Simulation summary

Experiment gives unstrained FeAs (MnP type, Pnma) an ordered moment of 0.5 μB (for Fe, double-helical spin order). Calculations on MnP-type iron arsenide (Pnma, No. 62) (+1.5% biaxial strain in the (100) plane, other dimensions held) with LAK yield a maximum spin magnetic moment on a single atom of 2.056 Bohr magnetons.

Calculations on a sheet of Cr₂I₂ClBr₃ (+1% biaxial strain in its plane) with SCAN yield a maximum spin magnetic moment on a single atom of 3.028 Bohr magnetons.

In the lab, FePO4 (Pnma) shows an ordered moment of 4.15 μB (for Fe, at 2 K, by neutron diffraction, on a powder). Calculations on CrVO4-type ferric phosphate with r2SCAN meta-GGA (remark: not the ground state) yield a maximum spin magnetic moment on a single atom of 4.187 Bohr magnetons.

Calculations on MnZnCr₃O₈ (P6₃mc, No. 186) with r2SCAN meta-GGA yield a maximum spin magnetic moment on a single atom of 4.170 Bohr magnetons.

Experimentally, unstrained MnPS3 (monoclinic layered, antiferromagnetic, C2/m) has an ordered moment of 4.43 μB (for Mn, neutron powder diffraction). Calculations on MnPS3 (C2/m) (+0.75% uniaxial strain along [010]) with DFT-LDA yield a maximum spin magnetic moment on a single atom of 4.525 Bohr magnetons.

With r2SCAN+rVV10, we obtain for Ge₂VSbS₅ (P3m1, No. 156) a maximum spin magnetic moment on a single atom of 2.090 Bohr magnetons.

Calculations on CsNa₂Fe₂F₇ (I4/mmm, No. 139) with r2SCAN meta-GGA yield a maximum spin magnetic moment on a single atom of 3.670 Bohr magnetons.

With PBE+U, we obtain for CsRb₂EuBi₄ (Cmcm, No. 63) a maximum spin magnetic moment on a single atom of 6.770 Bohr magnetons.

With optB86b-vdW, we obtain for Cs₂MoNaF₆ (Fm3̄m, No. 225) (+1.2% biaxial strain in the (111) plane) a maximum spin magnetic moment on a single atom of 2.598 Bohr magnetons.

In experiments on DyMnSi (Pnma), the ordered moment is 9.1 μB (for Dy, give or take 0.2, at 2 K, by neutron diffraction, on a powder). With DFT (PBE), we obtain for DyMnSi (Pnma, No. 62) a maximum spin magnetic moment on a single atom of 4.702 Bohr magnetons.

With revTPSS, we obtain for TiVO₄ (Pmn2₁, No. 31) a maximum spin magnetic moment on a single atom of 0.958 Bohr magnetons.

With PBE+U, we obtain for CrAl₂F₉ (P3̄m1, No. 164) a maximum spin magnetic moment on a single atom of 2.880 Bohr magnetons.

Experiment gives CrBr3 (R-3) an ordered moment of 2.74 μB (for Cr, extrapolated to 0 K, by neutron diffraction, on a powder). With DFT (PBE), we obtain for chromium tribromide (R3̄, No. 148) a maximum spin magnetic moment on a single atom of 2.761 Bohr magnetons.

Calculations on ScV₆GaGe₅ (P6̄m2, No. 187) with DFT (PBE) yield a maximum spin magnetic moment on a single atom of 0.000 Bohr magnetons.

With PBE+U, we obtain for LiCrF₄ (I4₁/amd, No. 141) a maximum spin magnetic moment on a single atom of 2.906 Bohr magnetons.

With PBE+U, we obtain for In₂V₂O₃S₃ (C2, No. 5) (spins alternating (010) planes) a maximum spin magnetic moment on a single atom of 1.822 Bohr magnetons.